{"compound": "Ag₂ZnPbS₄", "space_group": "I4̄, No. 82", "method": "DFT-PBEsol", "lowest optical phonon frequency at Γ (imaginary shown as negative) [cm-1]": 33.92}
{"compound": "TaWMo₂As₄", "space_group": "Pmm2, No. 25", "method": "DFT-r2SCAN", "cell volume per atom [A^3/atom]": 16.5}
{"compound": "Mg₂Hg₄Se₅S", "space_group": "Cm, No. 8", "system": "(100) in-plane biaxial strain of +0.75%", "method": "DFT-HSE06", "theoretical minimum direct band gap [eV]": 1.101, "E_strained − E_unstrained [meV per atom]": 0.724, "average in-plane stress (tensile positive) [GPa]": 0.555}
{"compound": "Cu₂Si", "space_group": "P6̄2m, No. 189", "method": "DFT-PBEsol", "K0 [GPa]": 155}
{"compound": "C54 titanium digermanide", "system": "-1.5% strain applied along the [001] axis", "method": "DFT-PBEsol", "theoretical bandgap [eV]": 0.00, "lab value": "unstrained TiGe2 (Fddd): band gap 0 eV (metallic, no gap)"}
{"compound": "NaLuBi₂O₆", "space_group": "R3, No. 146", "method": "DD-RSH-CAM", "theoretical bandgap [eV]": 2.19}
{"compound": "chromium monosulfide", "space_group": "P6₃/mmc, No. 194", "method": "DFT-PBEsol", "remark": "not the ground state", "total magnetic moment per atom [μB/atom]": 1.18}
{"compound": "CaPd₂AsP₃", "space_group": "Imm2, No. 44", "method": "revTPSS", "remark": "doubtful: it includes the strain energy of another functional's geometry", "formation enthalpy [eV/atom]": -0.44}
{"compound": "ordered W₀.₇₅Mo₀.₂₅", "space_group": "Pmm2, No. 25", "method": "DFT-r2SCAN", "remark": "doubtful", "mean density of states in a window of roughly ±0.2 eV centred on EF [states/eV per atom]": 0.324}
{"compound": "TaPtCuAl", "space_group": "F-43m", "method": "DFT-PBEsol", "mean density of states in a window of roughly ±0.2 eV centred on EF [states/eV per atom]": 0.493, "mean Fermi speed [10⁵ m/s]": 4.682, "arithmetic mean of the Voigt and Reuss shear moduli [GPa]": 36.69, "Young's modulus (Voigt–Reuss–Hill average) [GPa]": 103.8, "elastic tensor component C11 [GPa]": 219.8, "elastic tensor component C12 [GPa]": 195.9}
{"compound": "CsLiSe", "space_group": "P4/nmm, No. 129", "method": "PET-OMat-S+D3(BJ) (machine-learned potential)", "arithmetic mean of the Voigt and Reuss shear moduli [GPa]": 14.14, "Young's modulus (Voigt–Reuss–Hill average) [GPa]": 34.77, "elastic tensor component C11 [GPa]": 39.66, "elastic tensor component C12 [GPa]": 13.38, "elastic tensor component C13 [GPa]": 14.43, "elastic tensor component C33 [GPa]": 30.41}
{"compound": "MoNi", "space_group": "P4/mmm, No. 123", "system": "in the MoIr lattice", "method": "PET-OMat-S (machine-learned potential)", "lowest optical phonon frequency at Γ (imaginary shown as negative) [cm-1]": 128.9}
{"compound": "Mg₂Zn₃Al", "space_group": "R3̄m, No. 166", "method": "DFT-r2SCAN", "cell volume per atom [A^3/atom]": 16.7}
{"compound": "PdAuSn4", "space_group": "P4/mmm", "method": "DFT-PBEsol", "basal-plane ρλ [10⁻¹⁶ Ω m²]": 11.01, "bulk resistivity × MFP, c direction [10⁻¹⁶ Ω m²]": 10.70, "Hill-averaged Poisson ratio": 0.452, "vL (polycrystal) [km/s]": 3.255, "polycrystalline transverse sound velocity [km/s]": 0.966, "elastic Debye temperature θD [K]": 114.5}
{"compound": "Ar", "space_group": "Pm-3n", "system": "at 6 GPa", "method": "RS-DDH", "theoretical minimum direct band gap [eV]": 13.34, "lab value": "Ar (Fm-3m) at ambient pressure: optical gap 12.06 eV (n=1 exciton in vacuum-ultraviolet absorption)"}
{"compound": "LaInGe2", "space_group": "P-3m1", "method": "DFT-PBEsol", "formation enthalpy [eV/atom]": -0.52}
{"compound": "Zr₃ZnGa₃Ge₂", "space_group": "P6̄2m, No. 189", "method": "HSE12", "theoretical bandgap [eV]": 0.00}
{"compound": "MgCd₂F₆", "space_group": "P3̄1m, No. 162", "method": "PET-MAD-S 1.6+D3(BJ) (machine-learned potential)", "formation enthalpy [eV/atom]": -2.89}
{"compound": "ScIrPtSn", "space_group": "I4̄m2, No. 119", "method": "PET-MAD-S 1.6 (machine-learned potential)", "cell volume per atom [A^3/atom]": 16.9}
{"compound": "LaW₂Si₂C", "space_group": "P4/mmm, No. 123", "method": "PET-OMAD-S (machine-learned potential)", "lowest optical phonon frequency at Γ (imaginary shown as negative) [cm-1]": 97.16}
{"compound": "YScGa₂N₄", "space_group": "P4mm, No. 99", "system": "in the YScIn₂N₄ lattice", "method": "LC-ωPBE", "remark": "doubtful: this method may have relaxed the cell to another structure than the given one", "lowest optical phonon frequency at Γ (imaginary shown as negative) [cm-1]": -281.9}
{"compound": "Sc₂Co₅NiB₄", "space_group": "Cmmm, No. 65", "method": "r2SCAN+rVV10", "formation enthalpy [eV/atom]": -0.50}
{"compound": "rhenium nitride tetrachloride", "space_group": "I4, No. 79", "method": "HISS", "theoretical bandgap [eV]": 2.36}
{"compound": "strontium hexafluorogermanate", "space_group": "Fm3̄m, No. 225", "method": "rev-vdW-DF2", "remark": "doubtful", "directionally averaged hole effective mass (harmonic mean) [mₑ]": 6.315}
{"compound": "scandium(III) selenide", "space_group": "Pnma, No. 62", "system": "under biaxial strain of +4.5% in the (001) plane, other dimensions fixed", "method": "DFT-r2SCAN", "remark": "without LO-TO splitting", "highest optical phonon frequency at Γ [cm-1]": 255}
{"compound": "Cs₂AgAuTe₂", "space_group": "P6̄m2, No. 187", "system": "+1% [0001] uniaxial strain, lateral dimensions fixed", "method": "BEEF-vdW", "remark": "without LO-TO splitting", "highest optical phonon frequency at Γ [cm-1]": 116}
{"compound": "Pb2TiSiO6", "space_group": "P4/mmm", "method": "PBEsol+U", "cell volume per atom [A^3/atom]": 11.2}
{"compound": "MnFe₇N₂", "space_group": "I4/mmm, No. 139", "method": "DFT-PBEsol", "remark": "doubtful", "cell volume per atom [A^3/atom]": 10.1}
{"compound": "Pb₃SiGe₈", "space_group": "P1, No. 1", "method": "DFT-PBEsol", "formation enthalpy [eV/atom]": 0.18}
{"compound": "titania", "space_group": "C2/m, No. 12", "method": "vdW-DF-cx", "cell volume per atom [A^3/atom]": 11.7, "lab value": "TiO2 (P42/mnm): volume 10.39 Å³/atom (300 K, diffraction)"}
{"compound": "LiScRhAs", "space_group": "F4̄3m, No. 216", "method": "DFT-HSE06", "me* [mₑ]": 0.37}
{"compound": "Sr₂MnZnO₂Se₂", "space_group": "Cm, No. 8", "method": "r2SCANh", "cell volume per atom [A^3/atom]": 21.0}